Simulation summary

According to r²SCAN+rVV10, the (010) surface of HfZrTiN3 in Imm2 (4.5 Å film) (remark: doubtful) has a near-Fermi-level density of states (DOS, window half-width ≈ 0.2 eV) of 0.457 states/eV per atom.

At the revPBE level, PtIn2(111) in Fm-3m (7.5 Å film) (remark: doubtful: the k-mesh, or the interpolation on it, may be too coarse) shows a near-Fermi-level density of states (DOS, window half-width ≈ 0.2 eV) of 0.519 states/eV per atom.

At the BLYP level, IrNiCuAl3 in P4mm shows a near-Fermi-level density of states (DOS, window half-width ≈ 0.2 eV) of 0.251 states/eV per atom.

At the revPBE level, C54 TiSi2 shows a near-Fermi-level density of states (DOS, window half-width ≈ 0.2 eV) of 0.366 states/eV per atom.

At the PBE level, NiFe(010) in Cmmm (5.4 Å film) shows a near-Fermi-level density of states (DOS, window half-width ≈ 0.2 eV) of 1.051 states/eV per atom, a spin polarization ratio near the Fermi energy of -65.57 % and a largest on-site spin moment of 2.974 μ_B.

At the AM05 level, WMoSb2(11-20) in P-6m2 (5.4 Å film) shows a near-Fermi-level density of states (DOS, window half-width ≈ 0.2 eV) of 0.620 states/eV per atom.

At the PBEsol level, a (110) film of AlRu (about 8 Å thick) shows a near-Fermi-level density of states (DOS, window half-width ≈ 0.2 eV) of 0.869 states/eV per atom.

At the rSCAN level, Hf4AgIn in C2/m shows a near-Fermi-level density of states (DOS, window half-width ≈ 0.2 eV) of 0.460 states/eV per atom.

According to PBE+D3(BJ), epsilon-Au3In(100) (4.7 Å film) has a near-Fermi-level density of states (DOS, window half-width ≈ 0.2 eV) of 0.314 states/eV per atom.

According to PBE, CrB4(110) in Immm (9.7 Å film) (remark: doubtful) has a near-Fermi-level density of states (DOS, window half-width ≈ 0.2 eV) of 0.325 states/eV per atom.

At the PBE level, the (001) surface of PdSe2 in Pa-3 (12.5 Å film) shows a near-Fermi-level density of states (DOS, window half-width ≈ 0.2 eV) of 0.456 states/eV per atom.

At the LDA level, a (111) thin film of NiAg3 (about 9 Å thick, with Pt for the outermost Ag) shows a near-Fermi-level density of states (DOS, window half-width ≈ 0.2 eV) of 1.277 states/eV per atom, a spin polarization ratio near the Fermi energy of -55.18 % and a largest on-site spin moment of 0.534 μ_B.

According to optB86b-vdW, HfTiSi2(010) in P21/m (7.4 Å film) has a near-Fermi-level density of states (DOS, window half-width ≈ 0.2 eV) of 0.598 states/eV per atom.

At the PBE level, the (001) surface of Cr3Te4 in C2/m (12.3 Å film) shows a near-Fermi-level density of states (DOS, window half-width ≈ 0.2 eV) of 0.452 states/eV per atom, a spin polarization ratio near the Fermi energy of 87.06 % and a largest on-site spin moment of 3.351 μ_B.

According to PBEsol, MoRe(10-10) in R-3m (4.0 Å film) has a near-Fermi-level density of states (DOS, window half-width ≈ 0.2 eV) of 1.258 states/eV per atom.

At the PBE level, B2 FeRh shows a near-Fermi-level density of states (DOS, window half-width ≈ 0.2 eV) of 0.980 states/eV per atom, a Fermi velocity averaged over the Fermi surface of 3.002 10⁵ m/s, a spin polarization ratio near the Fermi energy of -80.13 % and a largest on-site spin moment of 3.248 μ_B. Experiment gives it an ordered moment of 3 μB (CsCl structure, for Fe, neutron scattering).

According to PBEsol, zinc-blende TaC(110) (17.0 Å film) has a near-Fermi-level density of states (DOS, window half-width ≈ 0.2 eV) of 0.372 states/eV per atom.

At the PBEsol level, NbPt2(010) in Immm (4.0 Å film) (remark: doubtful) shows a near-Fermi-level density of states (DOS, window half-width ≈ 0.2 eV) of 0.783 states/eV per atom.

According to PBE, TiMoCu2(010) in Pmn21 (9.6 Å film) has a near-Fermi-level density of states (DOS, window half-width ≈ 0.2 eV) of 0.883 states/eV per atom.

At the PBEsol level, FeCoB2(100) in Pmn21 (9.0 Å film) shows a near-Fermi-level density of states (DOS, window half-width ≈ 0.2 eV) of 0.602 states/eV per atom, a spin polarization ratio near the Fermi energy of -57.06 % and a largest on-site spin moment of 1.860 μ_B.

At the PBEsol level, Ti2WSi6 in C222 shows a near-Fermi-level density of states (DOS, window half-width ≈ 0.2 eV) of 0.278 states/eV per atom.

According to PBE, ThCr2Si2-type YIr2Si2(100) (12.0 Å film) has a near-Fermi-level density of states (DOS, window half-width ≈ 0.2 eV) of 0.497 states/eV per atom.

According to PBEsol, the (001) surface of SrPtIn2 in Cmcm (4.0 Å film) (remark: doubtful) has a near-Fermi-level density of states (DOS, window half-width ≈ 0.2 eV) of 1.131 states/eV per atom.

At the r2SCAN level, the (11-20) surface of InAu2Bi in P-6m2 (8.8 Å film) (remark: doubtful) shows a near-Fermi-level density of states (DOS, window half-width ≈ 0.2 eV) of 0.484 states/eV per atom.